DFT results

| compound | symmetry | case | theory | remark | result | experiment |
|---|---|---|---|---|---|---|
| Cs2SnGeCl6 | P4/mmm | - | DFT-PBEsol | doubtful: the gap is so narrow that the bands may be inverted | hole mass (harmonic mean over directions) 0.043 m_e | - |
| PdPtTe2 | P-3m1 | - | DFT-PBEsol | - | bulk modulus 125 GPa | - |
| CrN | I4/mmm | - | DFT-PBE | - | largest spin moment on one atom 2.092 μB | CrN (orthorhombic antiferromagnetic, Pnma): ordered moment 2.36 μB (for Cr, neutron diffraction) |
| Cu7Zn | P2/m | +0.8% equibiaxial strain in (001) | GFN1-xTB (tight binding) | - | volume 14.7 Å³/atom | - |
| AgCu2Sn | R-3m | at 3 GPa | DFT-PBEsol | - | density of states within about 0.2 eV of the Fermi level 0.222 states/eV per atom | - |
| LaHg2 | P6/mmm | -3% biaxial strain in the (0001) plane | DFT (r2SCAN) | - | density of states within about 0.2 eV of the Fermi level 0.727 states/eV per atom; mean Fermi velocity 4.489 10⁵ m/s; energy relative to the unstrained cell 18.48 meV/atom; mean in-plane stress, positive in tension -3.684 GPa | - |
| VS2 | - | 2D slab | revPBE | - | net moment 0.33 μB/atom | - |
| ordered W0.5Mo0.5 | Cmmm | - | LAK | - | volume 16.2 Å³/atom | - |